Simulation summary

## wurtzite CdSe (P63mc)
HSE06 results
calculated smallest direct gap: 1.629 eV
observed: band gap 1.74 eV (300 K)

## InS (C2/m), +0.5% biaxial strain in the (001) plane
rev-vdW-DF2 results
calculated smallest direct gap: 1.290 eV
observed: unstrained InS (Pnnm): smallest direct gap 2.44 eV (single crystal, 300 K, optical measurements)

## Hf2SrBaO6 (P4/mmm)
HSEsol results
calculated smallest direct gap: 5.403 eV

## nitratine (nitrate of soda) (R$\bar{3}$c, no. 167), +0.75% biaxial strain in the (0001) plane
HSE06@PBE results
calculated smallest direct gap: 5.459 eV

## NaSnP (P63mc)
HSE06@PBE results
calculated smallest direct gap: 1.898 eV

## GaAlN2 (R3m)
PBE0@PBE results
calculated smallest direct gap: 4.442 eV

## B2 caesium chloride
HSE06 results
calculated smallest direct gap: 6.328 eV
observed: band gap 8.2 eV

## InGaO$_3$ (Cm, no. 8), -2.4% biaxial strain in the (010) plane
HSE06+D4 results
calculated smallest direct gap: 3.340 eV
observed: unstrained InGaO3 (β-Ga2O3 type, C2/m): band gap 3.3 eV (approximate)

## GeSi$_5$ (P3m1, no. 156), at 2 GPa
GW (G0W0 from PBE) results
calculated smallest direct gap: 1.967 eV

## α-quartz SiO2 (P3221)
WC results
calculated smallest direct gap: 6.031 eV
observed: SiO2 (P42/mnm): optical gap 8.75 eV (single crystal, 290 K, optical absorption threshold)

## LaLi$_2$GaO$_4$ (C2/m, no. 12), at 10 GPa
PBE0@PBE results
calculated smallest direct gap: 5.090 eV

## rocksalt lead monoselenide (Fm$\bar{3}$m, no. 225)
r2SCAN results
calculated smallest direct gap: 0.671 eV
observed: smallest direct gap 0.29 eV (rocksalt, 300 K, direct)

## HfTi$_3$O$_8$ (P2, no. 3)
PBE results
calculated smallest direct gap: 2.673 eV

## Cu$_2$ScAlO$_4$ (P2/m, no. 10)
HSE06 results
calculated smallest direct gap: 3.494 eV

## Al2NP (P3m1)
B3LYP results
calculated smallest direct gap: 0.779 eV

## Hf$_2$Sn$_2$TeS$_3$Se$_4$, atomically thin sheet, +2% biaxial strain in its plane
HSE06@PBE results
calculated smallest direct gap: 0.956 eV

## tetragonal strontium hafnium oxide (I4/mcm, no. 140)
PBE0 results
calculated smallest direct gap: 6.522 eV
observed: SrHfO3 (Pnma): band gap 6.1 eV (film, spectroscopic ellipsometry)

## indium(II) telluride (P6$_3$/mmc, no. 194)
PBE+D3 results
calculated smallest direct gap: 0.299 eV
observed: InTe (P63/mmc): band gap 1.8 eV (film, 2 layers, scanning tunnelling spectroscopy)

## Li$_2$NbAsO$_6$ (R3, no. 146), +3% uniaxial strain along [0001]
RPBE results
calculated smallest direct gap: 3.038 eV

## sodium aluminum molybdate (P2, no. 3), on the lattice of AgAlMo2O8
PBE results
calculated smallest direct gap: 2.369 eV
observed: unstrained NaAlMo2O8 (monoclinic, C2/c): optical gap 4.5 eV (ceramic, diffuse reflectance)

## Sn$_4$S$_5$Se$_3$ (Cm, no. 8), Cm order with 50% unlike pairs
LDA results
calculated smallest direct gap: 0.632 eV
observed: SnS1.25Se0.75 (alloy, P-3m1): optical gap 1.71 eV (300 K, piezoreflectance)

## MgZn$_3$O$_4$ (Cm, no. 8), -2.4% biaxial strain in the (100) plane
HSE06@PBE results
calculated smallest direct gap: 3.116 eV
observed: MgZn3O4 (alloy, P63mc): band gap 3.83 eV (film, optical absorption)

## SnPtS2Se2 (P2/m)
HSE06 results
calculated smallest direct gap: 1.158 eV

## rocksalt silver monoiodide
PBE0@PBE results
calculated smallest direct gap: 3.930 eV
observed: AgI (wurtzite, P63mc): band gap 2.8 eV (300 K)

## ScPb$_2$NbO$_6$ (Pmm2, no. 25)
PBE results
calculated smallest direct gap: 2.393 eV
observed: ScPb2NbO6 (alloy, Pm-3m): band gap 3.2 eV (optical absorption edge)

## cubic perovskite barium zirconium oxide, +2.4% biaxial strain in the (110) plane
PW91 results
calculated smallest direct gap: 3.115 eV
observed: unstrained BaZrO3 (cubic perovskite, Pm-3m): smallest direct gap 4.86 eV (UV-visible transmittance)

## InGa$_2$ScN$_4$ (P3m1, no. 156)
BLYP results
calculated smallest direct gap: 1.255 eV

## rock-salt SrS (Fm-3m)
GW (G0W0 from PBE) results
calculated smallest direct gap: 4.594 eV
observed: smallest direct gap 4.83 eV (NaCl type, single crystal, 2 K, direct gap at X point)

## magnesium metasilicate (R3c, no. 161), +3% uniaxial strain along [0001], other dimensions held
HSE06@PBE results
calculated smallest direct gap: 6.461 eV
observed: unstrained MgSiO3 (enstatite, Pbca): band gap 8.8 eV (300 K, normal-incidence specular reflectance)

## MgCdZn$_2$O$_4$ (P3m1, no. 156), at 8 GPa
mBJ results
calculated smallest direct gap: 2.224 eV

## CdMgF$_4$ (Cmmm, no. 65)
GW (G0W0 from PBE) results
calculated smallest direct gap: 7.835 eV

## m-hafnium(IV) oxide
HSE06@PBE results
calculated smallest direct gap: 5.916 eV
observed: smallest direct gap 5.61 eV (monoclinic, powder, 300 K, diffuse reflectance)